LaCa (P-6m2, No. 187) was studied in PET-OMat-S (machine-learned potential), where its mean atomic volume equals 38.8 Å^3/atom.
Within LDA, ZrSc2Ba3S9 (P-3m1, No. 164) is found to have a calculated band gap Eg of 0.00 eV.
PtO (P42/mmc) was studied in PBEsol (remark: without LO-TO splitting), where its maximum zone-center phonon frequency (no LO-TO splitting) equals 639 cm^-1. In the lab, PtO (P42/mmc) shows a highest zone-centre phonon of 657 cm⁻¹ (B1g, highest of Raman-active modes only, Raman scattering).
C15 NbCo2 (Fd-3m) (+3% biaxial strain in the (001) plane, other dimensions held) was studied in PBEsol (remark: without LO-TO splitting), where its maximum zone-center phonon frequency (no LO-TO splitting) equals 321 cm^-1.
Within LAK, Mg5CaAs4 (P-3m1, No. 164) is found to have a calculated minimum direct band gap of 2.337 eV.
NiCuSb (F-43m, No. 216) was studied in PBEsol, where its density of states N(E) averaged over approximately EF ± 0.2 eV equals 0.484 states/eV per atom, its average Fermi velocity equals 8.224 10⁵ m/s, its directionally averaged bare plasma frequency equals 7.358 eV and its mean ρ0 × λ over crystal directions equals 7.459 10⁻¹⁶ Ω m².
Within PBEsol, V2MoCr (Fm-3m) is found to have a bulk modulus B0 of 238 GPa.
FeMn2Ge (F-43m, No. 216) was studied in PET-OMat-S (machine-learned potential), where its E_form equals -0.15 eV per atom.
3R beta-CuCNS (+1% uniaxial strain parallel to [11-20]) was studied in r2SCAN (remark: without LO-TO splitting), where its maximum zone-center phonon frequency (no LO-TO splitting) equals 2200 cm^-1. In experiments on unstrained CuCNS (3-layer polytype, R3m), the highest zone-centre phonon is 2173 cm⁻¹ (powder, Raman).
Within HSE06, Ni2Nb (Cmcm, No. 63) (remark: doubtful) is found to have a density of states N(E) averaged over approximately EF ± 0.4 eV of 0.360 states/eV per atom.
Mn2Cd3SeTe4 (I-4m2, No. 119) (same cell size and shape as Cd3Zn2SeTe4) was studied in r2SCAN, where its mean nearest-neighbour (NN) spacing equals 2.704 Å and its average distance from the Mn site to its 4 nearest neighbors equals 2.636 Å.
ordered AlP0.4As0.2Sb0.4 (I-4m2, No. 119) was studied in HISS, where its mean atomic volume equals 24.0 Å^3/atom.
LaIrZn (P-6m2) was studied in SOGGA, where its lowest q = 0 optical phonon frequency ν_opt (minus sign if imaginary) equals 72.96 cm^-1.
GaBi3O (Pm-3m, No. 221) was studied in MACE-MPA-0 (machine-learned potential), where its mean atomic volume equals 25.7 Å^3/atom.
Ag2GeTe2Se (Cmc2_1, No. 36) (same cell size and shape as Ag2GeTe2S) was studied in MACE-MPA-0 (machine-learned potential) (remark: without LO-TO splitting), where its maximum zone-center phonon frequency (no LO-TO splitting) equals 218 cm^-1.
Within HSE06, CdAg2SiSeTe3 (Cm, No. 8) (remark: without LO-TO splitting) is found to have a maximum zone-center phonon frequency (no LO-TO splitting) of 384 cm^-1.